First-principles data

[BLYP] L12 Pt3Ni (No. 221): elastic constant C44 = 75.21 GPa, largest spin moment on one atom = 0.770 μB, Poisson's ratio (Hill average) = 0.368, longitudinal speed of sound in a polycrystal = 3.946 km/s, transverse speed of sound in a polycrystal = 1.804 km/s, elastic Debye temperature = 243.1 K
[SevenNet-l3i5 (machine-learned potential)] ScBiTi2O6 (No. 146): elastic constant C44 = 31.19 GPa
[MACE-MPA-0 (machine-learned potential)] YSbO4 (I41/amd): elastic constant C44 = 45.65 GPa, Poisson's ratio (Hill average) = 0.324, longitudinal speed of sound in a polycrystal = 5.980 km/s, transverse speed of sound in a polycrystal = 3.051 km/s, elastic Debye temperature = 411.1 K
[PET-OMat-S (machine-learned potential)] Mn2RhPd (No. 123) (remark: not the ground state): elastic constant C44 = 85.42 GPa, Poisson's ratio (Hill average) = 0.279, longitudinal speed of sound in a polycrystal = 4.874 km/s, transverse speed of sound in a polycrystal = 2.699 km/s, elastic Debye temperature = 365.6 K
[PET-MAD-S 1.6 (machine-learned potential)] Al4C2Si (R3m): elastic constant C44 = 17.73 GPa
[SevenNet-0 (machine-learned potential)] Zr3Au4 (No. 148): elastic constant C44 = 16.64 GPa, Poisson's ratio (Hill average) = 0.439, longitudinal speed of sound in a polycrystal = 3.593 km/s, transverse speed of sound in a polycrystal = 1.184 km/s, elastic Debye temperature = 147.7 K
[GGA-PBEsol] V2SiN2S2 (No. 187) (remark: doubtful): elastic constant C44 = 132.0 GPa, Poisson's ratio (Hill average) = 0.245, longitudinal speed of sound in a polycrystal = 8.917 km/s, transverse speed of sound in a polycrystal = 5.180 km/s, elastic Debye temperature = 761.7 K
[SevenNet-l3i5+D3(BJ) (machine-learned potential)] ZnSn3O4 (No. 107) (remark: doubtful: the cell is unstable against strain in DFT): elastic constant C44 = 7.59 GPa, Poisson's ratio (Hill average) = 0.314
[GGA-PBEsol] Co4N (Pm-3m): elastic constant C44 = 88.16 GPa, largest spin moment on one atom = 1.902 μB [measured: Co4N (Pm-3m): ordered moment = 1.43 μB (film, for Co, 300 K, XMCD)]
[PET-OMat-S (machine-learned potential)] Ba3Pb2O7 (I4/mmm): elastic constant C44 = 49.06 GPa
[GGA-PBE] InBPAs (No. 115): elastic constant C44 = 44.27 GPa, Poisson's ratio (Hill average) = 0.292, Vickers hardness (empirical estimate) = 6.060 GPa, longitudinal speed of sound in a polycrystal = 5.247 km/s, transverse speed of sound in a polycrystal = 2.845 km/s, elastic Debye temperature = 351.8 K
[MACE-MPA-0 (machine-learned potential)] YInGa2O6 (R3): elastic constant C44 = 60.29 GPa, Poisson's ratio (Hill average) = 0.326, longitudinal speed of sound in a polycrystal = 6.391 km/s, transverse speed of sound in a polycrystal = 3.247 km/s, elastic Debye temperature = 473.2 K
[r²SCAN] AuCu3-type LaPd3: elastic constant C44 = 50.67 GPa, Poisson's ratio (Hill average) = 0.321, longitudinal speed of sound in a polycrystal = 4.245 km/s, transverse speed of sound in a polycrystal = 2.182 km/s, elastic Debye temperature = 274.8 K
[GFN1-xTB (tight binding)] ordered In0.2Ga0.8P (No. 82): elastic constant C44 = 47.02 GPa, Poisson's ratio (Hill average) = 0.281, Vickers hardness (empirical estimate) = 5.576 GPa, longitudinal speed of sound in a polycrystal = 5.526 km/s, transverse speed of sound in a polycrystal = 3.050 km/s, elastic Debye temperature = 356.1 K
[PET-OMat-S (machine-learned potential)] GeVCSn (No. 115): elastic constant C44 = 21.31 GPa
[SevenNet-0 (machine-learned potential)] ordered Mg0.5Zn0.5SiO3 (No. 146): elastic constant C44 = 54.46 GPa, Poisson's ratio (Hill average) = 0.289, longitudinal speed of sound in a polycrystal = 8.221 km/s, transverse speed of sound in a polycrystal = 4.478 km/s, elastic Debye temperature = 709.9 K
[PET-OMat-S (machine-learned potential)] Cu11Ni (No. 187): elastic constant C44 = 42.26 GPa
[GGA-PBE] CsCl-type ScCd: elastic constant C44 = 58.13 GPa, Poisson's ratio (Hill average) = 0.290, longitudinal speed of sound in a polycrystal = 4.363 km/s, transverse speed of sound in a polycrystal = 2.372 km/s, elastic Debye temperature = 280.8 K
[PET-OMAD-S (machine-learned potential)] Al6PAs4Sb (No. 146): elastic constant C44 = 29.08 GPa
[rev-vdW-DF2] GeSSe (No. 156): elastic constant C44 = 10.25 GPa
[PET-MAD-S 1.6+D3(BJ) (machine-learned potential)] Sc4YN5 (No. 139): elastic constant C44 = 157.9 GPa, Poisson's ratio (Hill average) = 0.167, longitudinal speed of sound in a polycrystal = 9.137 km/s, transverse speed of sound in a polycrystal = 5.779 km/s, elastic Debye temperature = 829.8 K
[MACE-MPA-0 (machine-learned potential)] Ru2CoNi (No. 166): elastic constant C44 = 120.1 GPa, Poisson's ratio (Hill average) = 0.276, longitudinal speed of sound in a polycrystal = 6.269 km/s, transverse speed of sound in a polycrystal = 3.488 km/s, elastic Debye temperature = 497.2 K
[GGA-PBE] ordered Cd0.5Hg0.5Se (No. 115): elastic constant C44 = 21.12 GPa, Poisson's ratio (Hill average) = 0.353, longitudinal speed of sound in a polycrystal = 3.124 km/s, transverse speed of sound in a polycrystal = 1.488 km/s, elastic Debye temperature = 160.0 K
[PET-OMat-S (machine-learned potential)] Ta2NbN3 (No. 190): elastic constant C44 = 188.9 GPa